DFT results

DD-RSH-CAM gives monoclinic Sc2O3 [C2/m] a calculated band gap of 7.1 eV. When Sc2O3 (Ia-3) is measured, the optical gap is 5.65 eV (polycrystal, Tauc analysis of the UV absorption edge). SCAN gives rhombohedral Sn3In3SrBa2H3 [R3] a calculated band gap of 0.4 eV. DFT-r2SCAN predicts that BaVF6 [R-3m] has a calculated band gap of 0.7 eV. DFT-HSE06 predicts that orthorhombic Cd3MgRb2Cs2P4 [Fmm2] has a calculated band gap of 1.4 eV. evGW0@r2SCAN gives CuPt-ordered In0.5Al0.5P a calculated band gap of 2.1 eV. In experiments on In0.5Al0.5P (zincblende random alloy, F-43m), the smallest direct gap is 2.6 eV (film, low-temperature optical absorption). RS-DDH gives fergusonite NbLuO4 a calculated band gap of 5.7 eV. DFT-HSE06 gives triclinic ZnMgSeS [P1] (under biaxial strain of +2.4% in the (001) plane, other dimensions fixed) a calculated band gap of 2.8 eV. DD-r2SCANH gives tetragonal CdMgLi2As2 [P-4m2] a calculated band gap of 1.8 eV. optPBE-vdW gives trigonal VTiBr6 [P-31m] a calculated band gap of 0.2 eV. PBEsol+D3(BJ) gives Ga2BP3 [P3m1] a calculated band gap of 0.9 eV. DFT-HSE06 predicts that trigonal GaBP2 [P3m1] (uniaxial strain ε = -1% along [1-100]) has a calculated band gap of 0.9 eV. HISS+SOC gives tetragonal ZnPtRhHf [I-4m2] a calculated band gap of 0.0 eV. MS2 predicts that Ta2SiGe3 [P3m1] has a calculated band gap of 0.0 eV. In experiments on TaGe1.5Si0.5 (alloy), the band gap is 0 eV (metallic, no gap). DFT-PBEsol predicts that monoclinic Ni6VTiSc4 [C2/m] (external pressure of 10 GPa) has a calculated band gap of 0.0 eV. DFT-HSE06 gives trigonal Ag2CaTe2 [P-3m1] a calculated band gap of 1.8 eV. HISS gives SrCuO2 [Cmcm] (remark: doubtful) a calculated band gap of 1.5 eV. In the lab, it shows an optical gap of 1.42 eV (roughly, for light polarised along the Cu–O chains, at 300 K, by optical absorption and photoreflectance, on a single crystal). DFT (LDA) gives orthorhombic Al2Ga2AsP2Sb [Cmm2] a calculated band gap of 0.4 eV. HISS+SOC predicts that trigonal Ta2BaF6 [P-31m] has a calculated band gap of 0.6 eV. DFT-HSE06 predicts that hexagonal BaO [P63/mmc] has a calculated band gap of 3.4 eV. When BaO (Fm-3m) is measured, the band gap is 3.95 eV. GW (G₀W₀@HSE06) predicts that bulk Janus 3R-MoSSe (ε_biax = +0.75% in the (0001) plane) (remark: doubtful: the step to a band edge, which was taken from another method's bands, may not hold here) has a calculated band gap of 1.3 eV. Measurements on MoSSe (Janus 1H monolayer, P3m1) find an optical gap of 1.75 eV (monolayer, 77 K, photoluminescence). r2SCAN0 predicts that wurtzite CdTe [P63mc] has a calculated band gap of 2.6 eV. Measurements on CdTe (P63mc) find a band gap of 1.47 eV (film, UV-Vis absorption). DFT-HSE06 gives hexagonal CdLiAs [P63mc] a calculated band gap of 0.4 eV. HISS gives rhombohedral GaHgSSe [R3m] a calculated band gap of 0.0 eV. DFT-PBEsol gives tetragonal In4CuPt [I422] a calculated band gap of 0.0 eV. DFT-HSE06 gives fergusonite LaNbO4 [C2/c] (-1% biaxial strain in the (010) plane) a calculated band gap of 5.3 eV. When unstrained LaNbO4 (monoclinic fergusonite, C2/c) is measured, the band gap is 4.35 eV (powder, UV-vis diffuse reflectance). DFT-HSE06 predicts that ceria (CeO2) [Fm-3m] (+1.6% uniaxial strain along [110]) has a calculated band gap of 3.5 eV. Measurements on unstrained CeO2 (Fm-3m) find a band gap of 3.2 eV (approximate value). DFT-HSE06 gives tetragonal SnZnBeSiP4 [I-4] a calculated band gap of 1.6 eV. DFT-PBEsol gives monoclinic Hg2Mg4Se2TeS3 [C2] a calculated band gap of 1.2 eV. DFT-HSE06 predicts that Fe2SnGe [Fm-3m] has a calculated band gap of 0.0 eV. DFT (LDA) predicts that tetragonal Pt2ZrSr [P4/mmm] has a calculated band gap of 0.0 eV. HISS predicts that orthorhombic ZnPd3O6 [Cmmm] has a calculated band gap of 1.6 eV. DFT (LDA) gives tetragonal Rh4ZrMg3 [P4/mmm] a calculated band gap of 0.0 eV.